Relaxed structures from a DFT study of Sc on Si's site in SiO2 (P3221)

They can include metastable forms and reference structures, such as a clean host or a free molecule. Learned potentials proposed many of the starting structures, and made any amorphous part.

A periodic cell (O48ScSi23, charge +3), relaxed in r2SCAN with forces of up to 0.37 eV/Å left:
72
Lattice="-4.9196 -8.521 0 -9.8392 0 0 0 0 -10.8317" pbc="T T T"
Si -1.511 -1.858 -10.819
O -9.783 -1.871 -10.375
O -7.378 -5.627 -10.091
O -5.016 -6.745 -9.963
O -7.332 -2.716 -10.028
O -4.869 -1.866 -9.996
O -9.83 -6.668 -9.863
O -12.382 -6.042 -9.894
Si -8.854 -3.099 -9.93
O -2.335 -2.324 -9.508
Si -6.315 -6.364 -9.121
Si -11.164 -6.45 -8.989
Si -3.81 -2.272 -8.879
O -7.039 -7.708 -8.58
O -9.215 -3.758 -8.54
O -11.399 -8.009 -8.274
O -4.164 -3.593 -8.074
O -6.053 -5.4 -7.864
O -10.919 -5.513 -7.72
O -3.793 -1.052 -7.723
O -12.629 -8.09 -7.513
Si -7.55 -8.466 -7.289
Si -9.965 -4.301 -7.215
Si -4.842 -4.672 -7.103
O -3.71 -5.741 -6.71
O -6.507 -1.974 -6.642
O -10.855 -3.169 -6.516
O -1.428 -0.572 -6.458
Sc -5.485 -0.39 -6.515
O -8.606 -7.572 -6.36
O -8.882 -4.918 -6.177
O -12.226 -7.807 -6.086
O -5.337 -4.097 -5.672
Si -1.093 -1.88 -5.545
Si -13.112 -6.5 -5.389
Si -8.479 -6.234 -5.349
Si -6.103 -2.743 -5.294
O -6.969 -6.211 -4.861
O -9.529 -1.668 -4.793
O -4.931 -1.633 -4.755
O -4.492 -6.981 -4.47
O -11.976 -5.788 -4.503
O -2.308 -2.04 -4.506
O -9.513 -6.554 -4.157
O -7.248 -2.881 -4.195
Si -5.868 -6.541 -3.719
Si -3.674 -1.925 -3.68
Si -8.621 -2.261 -3.6
Si -10.939 -6.408 -3.409
O -11.457 -7.865 -2.975
O -3.94 -3.339 -2.978
O -9.399 -3.49 -2.881
O -6.405 -7.763 -2.817
O -5.694 -5.253 -2.783
O -3.662 -0.697 -2.637
O -8.363 -1.141 -2.485
O -10.887 -5.461 -2.09
Si -4.909 -4.126 -1.952
Si -12.408 -8.493 -1.813
Si -7.596 -8.218 -1.836
Si -10.312 -4.022 -1.696
O -8.459 -6.924 -1.3
O -5.933 -3.043 -1.337
O -13.354 -7.34 -1.205
O -11.417 -3.005 -1.151
O -4.091 -4.812 -0.737
O -6.584 -0.581 -0.62
O -2.041 -0.456 -0.55
O -9.276 -4.389 -0.33
Si -3.8 -6.247 -0.064
Si -6.167 -2.045 -0.098
Si -8.724 -6.023 -0.006

A periodic cell (O108ScSi53, charge +3), relaxed in r2SCAN with forces of up to 0.17 eV/Å left:
162
Lattice="7.3794 -4.2605 -10.8317 0 8.521 -10.8317 7.3794 4.2605 10.8317" pbc="T T T"
O 5.795 3.671 -16.996
O 9.857 5.223 -17.028
Si 6.317 2.28 -16.358
O 7.747 2.494 -15.641
O 7.695 5.969 -15.511
Si 6.345 6.244 -14.642
Si 8.618 1.983 -14.383
Si 11.068 6.309 -14.318
O 6.026 4.854 -13.888
O 8.041 0.62 -13.771
O 10.432 4.953 -13.748
O 6.537 7.425 -13.563
O 8.642 3.126 -13.243
O 11.432 7.317 -13.15
Si 4.944 4.361 -12.795
Si 7.129 0.017 -12.586
Si 9.537 4.269 -12.556
O 4.107 5.662 -12.309
O 6.196 1.183 -11.974
O 8.594 5.365 -11.844
O 10.533 3.641 -11.455
O 5.644 3.72 -11.491
O 8.069 -0.579 -11.407
O 3.167 7.933 -11.379
O 7.994 7.871 -11.398
O 13.192 8.05 -11.441
Si 3.757 6.493 -10.976
Si 13.479 6.57 -10.896
Si 8.6 -1.988 -10.846
Si 11.024 2.241 -10.82
Si 6.147 2.331 -10.838
Si 8.512 6.517 -10.708
O 7.594 2.609 -10.182
O 2.686 5.594 -10.142
O 9.965 6.782 -10.074
O 5.02 6.744 -10.017
O 7.576 -2.63 -9.784
O 12.454 6.059 -9.785
O 9.997 1.669 -9.707
O 5.127 1.855 -9.674
O 7.506 6.106 -9.491
Si 6.13 -2.365 -9.119
Si 3.693 2.025 -8.989
Si 8.559 1.995 -9.041
Si 11.042 6.216 -9.017
Si 6.039 6.291 -8.87
O 12.923 9.022 -8.562
O 7.879 0.652 -8.473
O 8.083 9.15 -8.505
O 10.582 4.784 -8.439
O 3.427 9.115 -8.25
O 5.546 5.009 -8.07
O 6.271 -1.353 -7.869
O 8.757 3.03 -7.824
O 3.741 3.114 -7.799
O 11.184 7.238 -7.779
O 6.072 7.545 -7.741
O 2.128 9.19 -7.6
Si 7.318 -0.283 -7.302
Si 12.119 8.454 -7.277
Si 7.292 8.559 -7.273
Si 9.673 4.207 -7.231
Si 4.923 3.918 -7.06
O 8.613 -1.056 -6.7
O 13.859 5.467 -6.731
O 6.088 2.926 -6.608
O 8.73 5.38 -6.623
O 11.174 9.594 -6.642
O 11.191 1.153 -6.493
O 3.38 6.897 -6.474
O 6.282 9.654 -6.534
Sc 4.426 8.446 -6.348
O 8.204 7.904 -6.152
O 3.203 -0.676 -6.131
O 6.622 0.465 -6.067
O 0.847 3.607 -6.086
O 10.627 3.674 -6.042
O 4.351 4.577 -5.699
Si 3.733 -2.058 -5.491
Si 8.948 -2.013 -5.492
Si 8.709 6.51 -5.48
Si 6.44 1.92 -5.402
Si 1.327 2.205 -5.432
Si 11.199 2.331 -5.367
Si 3.812 5.993 -5.217
O 2.82 2.325 -4.863
O 5.172 -1.857 -4.819
O 7.822 2.421 -4.753
O 12.703 2.562 -4.835
O 10.142 6.769 -4.829
O 5.123 6.931 -4.67
O 7.535 10.914 -4.571
O 10.065 -1.447 -4.497
O 4.939 10.085 -4.495
O 12.635 6.013 -4.424
O 5.315 1.821 -4.261
O 7.629 6.104 -4.341
O 10.073 10.238 -4.345
O 10.293 1.89 -4.105
O 2.749 5.92 -4.042
Si 3.832 1.981 -3.659
Si 11.227 6.336 -3.71
Si 13.639 2.046 -3.62
Si 6.244 6.332 -3.578
Si 8.805 2.101 -3.519
Si 8.73 10.529 -3.541
O 13.101 0.631 -3.036
O 5.65 4.972 -2.993
O 3.396 0.609 -2.922
O 10.713 5.014 -2.945
O 8.364 0.756 -2.756
O 8.301 9.163 -2.767
O 3.793 3.172 -2.564
O 11.343 7.543 -2.645
O 8.728 3.351 -2.495
O 8.822 11.704 -2.459
O 13.611 3.102 -2.398
O 6.431 7.367 -2.337
Si 4.702 4.291 -1.86
Si 7.266 0.022 -1.837
Si 2.372 0.068 -1.802
Si 12.232 0.102 -1.791
Si 9.706 4.441 -1.835
Si 7.185 8.643 -1.754
O 8.781 5.677 -1.258
O 6.124 9.748 -1.301
O 6.207 1.102 -1.241
O 11.241 1.233 -1.229
O 1.447 1.256 -1.24
O 3.78 5.415 -1.176
O 5.629 3.63 -0.713
O 10.54 3.756 -0.633
O 8.084 8.196 -0.318
Si 6.163 2.242 -0.104
Si 11.101 2.347 -0.056
Si 8.625 6.559 0.062
O 7.613 2.504 0.546
O 7.609 10.718 0.529
O 12.542 2.577 0.617
O 5.083 6.759 0.704
O 10.028 6.871 0.739
O 2.621 2.508 0.778
Si 8.547 9.482 0.903
O 5.159 1.764 1.104
O 10.085 1.783 1.067
O 7.538 6.001 1.078
Si 8.634 2.028 1.696
Si 3.762 2.105 1.796
Si 6.117 6.25 1.823
O 8.25 8.832 2.31
O 10.532 4.876 2.402
O 5.664 4.854 2.483
O 8.675 3.088 2.914
O 6.255 7.345 2.999
O 3.885 3.085 3.059
Si 9.623 4.224 3.574
Si 7.286 8.446 3.574
Si 4.756 4.299 3.686
O 8.659 5.331 4.242
O 5.702 3.667 4.85
Si 6.167 2.289 5.488
O 7.737 6.062 6.624

A periodic cell (O48ScSi23, charge +2, atomic moments summing to 0.9 μB), relaxed in r2SCAN with forces of up to 0.30 eV/Å left:
72
Lattice="-4.9196 -8.521 0 -9.8392 0 0 0 0 -10.8317" pbc="T T T"
Si -1.518 -1.81 -10.799
O -9.781 -1.784 -10.367
O -9.821 -6.513 -10.008
O -7.331 -5.581 -10.026
O -4.833 -2.019 -10.025
O -5.041 -6.817 -9.945
O -12.422 -5.982 -9.943
Si -8.864 -3.013 -9.897
O -7.339 -2.637 -9.906
O -2.316 -2.295 -9.483
Si -11.144 -6.376 -9.122
Si -6.303 -6.386 -9.056
Si -3.797 -2.323 -8.844
O -11.224 -7.998 -8.584
O -7.105 -7.683 -8.509
O -9.291 -3.688 -8.538
O -12.439 -8.35 -8.01
O -4.044 -3.669 -8.032
O -10.915 -5.522 -7.796
O -5.936 -5.446 -7.815
O -3.872 -1.075 -7.754
Si -7.678 -8.489 -7.257
Si -10.004 -4.304 -7.223
Si -4.706 -4.754 -7.034
O -6.518 -2.121 -6.717
O -3.596 -5.84 -6.633
Sc -5.806 -0.341 -6.624
O -10.912 -3.213 -6.479
O -1.557 -0.618 -6.429
O -8.741 -7.594 -6.349
O -8.894 -4.937 -6.232
O -12.059 -7.853 -5.65
O -5.243 -4.138 -5.63
Si -1.158 -1.908 -5.518
Si -8.529 -6.251 -5.371
Si -12.996 -6.604 -5.278
Si -6.064 -2.782 -5.342
O -6.997 -6.278 -4.93
O -9.561 -1.672 -4.83
O -4.959 -1.644 -4.769
O -4.49 -6.987 -4.441
O -2.33 -2.084 -4.43
O -12.06 -5.661 -4.316
O -7.248 -2.914 -4.263
O -9.516 -6.426 -4.12
Si -5.885 -6.555 -3.777
Si -8.589 -2.232 -3.669
Si -3.738 -1.898 -3.674
Si -10.936 -6.325 -3.357
O -6.397 -7.783 -2.854
O -9.39 -3.413 -2.891
O -4.045 -3.27 -2.897
O -11.35 -7.785 -2.84
O -5.788 -5.246 -2.845
O -8.276 -1.103 -2.576
O -3.69 -0.644 -2.648
O -10.807 -5.404 -2.01
Si -5.014 -4.154 -1.965
Si -7.591 -8.186 -1.861
Si -12.354 -8.496 -1.804
Si -10.265 -3.945 -1.688
O -8.345 -6.825 -1.327
O -6.084 -3.148 -1.282
O -13.36 -7.411 -1.164
O -11.393 -2.966 -1.121
O -4.198 -4.886 -0.778
O -6.559 -0.637 -0.612
O -2.071 -0.428 -0.555
O -9.17 -4.265 -0.347
Si -3.854 -6.288 -0.07
Si -8.631 -5.907 -0.051
Si -6.178 -2.099 -0.064

A periodic cell (O48ScSi23, charge +3), relaxed in HSE06 with forces of up to 0.34 eV/Å left:
72
Lattice="-4.9196 -8.521 0 -9.8392 0 0 0 0 -10.8317" pbc="T T T"
Si -8.732 -6.049 -10.821
O -9.794 -1.901 -10.384
O -7.395 -5.649 -10.07
O -5.018 -6.738 -9.983
O -7.345 -2.731 -10.037
O -4.894 -1.861 -9.983
O -9.842 -6.693 -9.853
O -12.382 -6.04 -9.892
Si -8.862 -3.123 -9.938
O -2.357 -2.328 -9.531
Si -6.302 -6.366 -9.122
Si -11.171 -6.457 -8.98
Si -3.819 -2.258 -8.884
O -6.994 -7.716 -8.567
O -9.206 -3.761 -8.535
O -11.432 -7.985 -8.22
O -4.16 -3.572 -8.068
O -6.034 -5.39 -7.882
O -10.917 -5.504 -7.728
O -3.792 -1.027 -7.741
O -12.648 -8.03 -7.499
Si -7.529 -8.473 -7.29
Si -9.957 -4.307 -7.217
Si -4.849 -4.645 -7.103
O -3.713 -5.694 -6.681
O -6.523 -1.907 -6.643
O -10.838 -3.183 -6.508
O -1.425 -0.597 -6.456
Sc -5.466 -0.364 -6.506
O -8.58 -7.579 -6.362
O -8.872 -4.933 -6.192
O -12.264 -7.8 -6.141
O -5.386 -4.061 -5.697
Si -10.934 -1.898 -5.54
Si -13.127 -6.499 -5.389
Si -8.473 -6.239 -5.355
Si -6.114 -2.693 -5.311
O -6.979 -6.201 -4.841
O -9.546 -1.677 -4.773
O -4.922 -1.622 -4.753
O -4.508 -6.984 -4.478
O -11.988 -5.816 -4.492
O -2.315 -2.068 -4.514
O -9.533 -6.58 -4.195
O -7.247 -2.844 -4.203
Si -5.871 -6.536 -3.712
Si -3.671 -1.924 -3.682
Si -8.618 -2.25 -3.591
Si -10.938 -6.421 -3.415
O -11.443 -7.871 -2.961
O -3.944 -3.33 -2.975
O -9.358 -3.489 -2.854
O -6.401 -7.752 -2.804
O -5.686 -5.247 -2.784
O -3.644 -0.694 -2.647
O -8.371 -1.121 -2.488
O -10.86 -5.465 -2.109
Si -4.902 -4.128 -1.951
Si -12.402 -8.496 -1.808
Si -7.587 -8.224 -1.833
Si -10.293 -4.033 -1.698
O -8.458 -6.945 -1.282
O -5.924 -3.056 -1.323
O -13.339 -7.345 -1.197
O -11.409 -3.027 -1.161
O -4.073 -4.818 -0.752
O -6.587 -0.599 -0.624
O -2.03 -0.475 -0.562
O -9.281 -4.411 -0.319
Si -3.792 -6.246 -0.068
Si -6.178 -2.058 -0.093
Si -1.516 -1.88 -0.001

A periodic cell (O48ScSi23, charge +3), relaxed in HSE06 with forces of up to 0.43 eV/Å left:
72
Lattice="-4.9196 -8.521 0 -9.8392 0 0 0 0 -10.8317" pbc="T T T"
Si -8.73 -6.065 -10.812
O -9.793 -1.922 -10.374
O -7.39 -5.674 -10.057
O -5.002 -6.739 -10.024
O -7.333 -2.746 -10.017
O -4.896 -1.837 -9.987
O -12.373 -6.006 -9.895
Si -8.851 -3.133 -9.922
O -9.842 -6.704 -9.843
O -2.364 -2.353 -9.54
Si -6.278 -6.394 -9.138
Si -11.176 -6.453 -8.978
Si -3.823 -2.257 -8.891
O -6.943 -7.762 -8.588
O -9.195 -3.775 -8.524
O -11.459 -7.981 -8.241
O -4.191 -3.562 -8.072
O -6.003 -5.436 -7.885
O -10.909 -5.515 -7.718
O -3.784 -1.03 -7.745
O -12.685 -7.978 -7.486
Si -7.518 -8.475 -7.301
Si -9.959 -4.306 -7.21
Si -4.857 -4.642 -7.1
O -3.692 -5.645 -6.643
O -6.542 -1.863 -6.635
O -10.85 -3.169 -6.527
Sc -5.467 -0.344 -6.522
O -8.573 -7.546 -6.413
O -1.432 -0.581 -6.428
O -8.885 -4.908 -6.157
O -12.275 -7.781 -6.139
O -5.44 -4.052 -5.718
Si -1.097 -1.9 -5.539
Si -13.125 -6.477 -5.365
Si -8.477 -6.239 -5.364
Si -6.126 -2.667 -5.317
O -6.99 -6.198 -4.831
O -9.543 -1.692 -4.778
O -4.903 -1.609 -4.796
O -4.516 -6.97 -4.472
O -11.988 -5.819 -4.457
O -2.311 -2.085 -4.51
O -9.539 -6.631 -4.22
O -7.224 -2.798 -4.173
Si -5.883 -6.535 -3.702
Si -3.676 -1.925 -3.7
Si -8.62 -2.239 -3.581
Si -10.923 -6.45 -3.41
O -11.418 -7.906 -2.957
O -3.984 -3.331 -3.007
O -6.409 -7.763 -2.809
O -5.703 -5.262 -2.753
O -9.337 -3.493 -2.848
O -3.65 -0.709 -2.651
O -8.41 -1.097 -2.48
O -10.821 -5.492 -2.109
Si -4.915 -4.119 -1.954
Si -12.409 -8.49 -1.809
Si -7.589 -8.244 -1.834
Si -10.269 -4.055 -1.696
O -8.459 -6.971 -1.268
O -5.935 -3.048 -1.32
O -13.304 -7.288 -1.232
O -11.392 -3.057 -1.161
O -4.063 -4.78 -0.753
O -6.631 -0.602 -0.602
O -2.024 -0.505 -0.573
O -9.268 -4.429 -0.312
Si -3.773 -6.214 -0.085
Si -6.184 -2.054 -0.087
Si -1.514 -1.907 -0.005

A periodic cell (O48ScSi23, charge +3), relaxed in DD-RSH-CAM with forces of up to 0.29 eV/Å left:
72
Lattice="-4.9196 -8.521 0 -9.8392 0 0 0 0 -10.8317" pbc="T T T"
Si -8.757 -6.084 -10.792
O -9.854 -1.991 -10.372
O -5.079 -6.69 -10.076
O -7.405 -2.766 -10.104
O -7.467 -5.711 -9.98
O -9.908 -6.682 -9.872
O -12.443 -6.083 -9.855
Si -8.893 -3.173 -9.946
O -4.989 -1.906 -9.9
O -2.445 -2.309 -9.61
Si -6.286 -6.357 -9.119
Si -11.206 -6.437 -8.982
Si -3.846 -2.229 -8.875
O -6.889 -7.698 -8.487
O -9.197 -3.771 -8.536
O -11.427 -7.907 -8.158
O -4.122 -3.497 -7.991
O -5.927 -5.359 -7.946
O -10.943 -5.448 -7.786
O -3.783 -0.973 -7.789
O -12.627 -7.925 -7.459
Si -7.498 -8.493 -7.29
Si -9.944 -4.324 -7.242
Si -4.832 -4.592 -7.094
O -3.711 -5.604 -6.604
O -6.493 -1.802 -6.6
O -10.771 -3.217 -6.48
O -1.455 -0.683 -6.461
Sc -5.428 -0.286 -6.492
O -8.516 -7.601 -6.352
O -8.888 -5.012 -6.254
O -12.268 -7.712 -6.139
O -5.467 -4.015 -5.747
Si -10.956 -1.951 -5.533
Si -13.159 -6.469 -5.362
Si -8.486 -6.264 -5.374
Si -6.13 -2.646 -5.316
O -7.043 -6.174 -4.781
O -4.923 -1.619 -4.76
O -9.626 -1.715 -4.707
O -2.364 -2.125 -4.568
O -4.571 -6.957 -4.522
O -12.05 -5.861 -4.415
O -9.606 -6.626 -4.299
O -7.274 -2.781 -4.241
Si -5.888 -6.49 -3.717
Si -3.676 -1.907 -3.708
Si -8.621 -2.223 -3.586
Si -10.935 -6.439 -3.424
O -11.389 -7.851 -2.882
O -3.952 -3.253 -2.931
O -6.401 -7.652 -2.759
O -5.627 -5.197 -2.849
O -9.279 -3.431 -2.76
O -3.573 -0.649 -2.737
O -8.337 -1.062 -2.556
O -10.75 -5.454 -2.18
Si -4.85 -4.139 -1.96
Si -12.363 -8.518 -1.797
Si -7.564 -8.225 -1.843
Si -10.238 -4.05 -1.69
O -8.442 -7.006 -1.207
O -11.384 -3.101 -1.159
O -5.864 -3.149 -1.243
O -13.281 -7.409 -1.131
O -3.999 -4.896 -0.843
O -6.575 -0.704 -0.668
O -2.006 -0.555 -0.648
O -9.285 -4.456 -0.301
Si -3.792 -6.277 -0.083
Si -6.192 -2.126 -0.081
Si -1.54 -1.938 -0.038

A periodic cell (O48ScSi23, charge +1), relaxed in DD-RSH-CAM with forces of up to 0.18 eV/Å left:
72
Lattice="-4.9196 -8.521 0 -9.8392 0 0 0 0 -10.8317" pbc="T T T"
Si -6.103 -1.988 -10.829
O -9.611 -1.994 -10.302
O -12.047 -6.073 -10.205
O -7.07 -5.941 -10.11
O -4.737 -1.683 -10.083
O -9.508 -6.663 -9.758
O -2.274 -2.508 -9.8
O -7.145 -2.553 -9.727
O -4.633 -6.695 -9.649
Si -10.933 -6.429 -9.167
Si -8.632 -2.587 -9.239
Si -6.043 -6.384 -8.959
Si -3.636 -2.178 -9.039
O -11.464 -7.944 -8.651
O -9.061 -3.878 -8.455
O -6.515 -7.739 -8.275
O -4.109 -3.494 -8.293
O -8.848 -1.443 -8.019
O -3.423 -1.022 -7.975
O -10.921 -5.517 -7.876
O -5.927 -5.239 -7.858
Si -7.408 -8.515 -7.21
Si -9.966 -4.404 -7.223
Si -5.065 -4.09 -7.162
Sc -12.696 -8.502 -7.024
O -10.825 -3.246 -6.571
O -6.032 -2.958 -6.579
O -13.67 -7.027 -6.548
O -8.349 -7.501 -6.437
O -1.539 -0.755 -6.18
O -9.024 -5.034 -6.129
O -4.186 -4.598 -5.925
O -6.556 -0.573 -5.778
Si -10.922 -2.095 -5.457
Si -8.544 -6.348 -5.362
Si -3.722 -6.011 -5.342
Si -6.026 -1.982 -5.297
O -9.454 -1.835 -4.859
O -12.068 -5.991 -4.764
O -4.561 -1.847 -4.711
O -7.177 -6.011 -4.636
O -9.646 -6.804 -4.316
O -2.093 -2.503 -4.297
O -4.658 -6.509 -4.157
O -7.042 -2.555 -4.196
Si -11.058 -6.519 -3.643
Si -8.502 -2.27 -3.631
Si -3.514 -2.266 -3.597
Si -6.104 -6.395 -3.528
O -9.077 -3.592 -2.967
O -11.583 -7.832 -2.915
O -6.497 -7.797 -2.89
O -4.026 -3.592 -2.875
O -10.874 -5.412 -2.514
O -8.466 -1.111 -2.536
O -3.406 -1.089 -2.521
O -6.038 -5.262 -2.411
Si -9.977 -4.288 -1.861
Si -7.429 -8.503 -1.818
Si -5.014 -4.215 -1.792
Si -7.577 -0.004 -1.815
O -10.985 -3.237 -1.206
O -13.431 -7.448 -1.097
O -8.32 -7.391 -1.102
O -5.894 -3.081 -1.115
O -9.013 -4.896 -0.728
O -4.125 -4.927 -0.675
O -6.678 -0.669 -0.667
O -1.607 -0.693 -0.713
Si -1.242 -2.103 -0.104
Si -3.668 -6.287 -0.016
Si -8.439 -6.218 -0.039
